In the lab, unstrained Ag3PS4 (Pmn21) shows a volume of 21.32 Å³/atom (diffraction). Within CAM-B3LYP, Ag3PS4 (silver orthothiophosphate) [P-43m, no. 215] (+1% equibiaxial strain in (111)) is found to have a volume of 22.8 Å³/atom.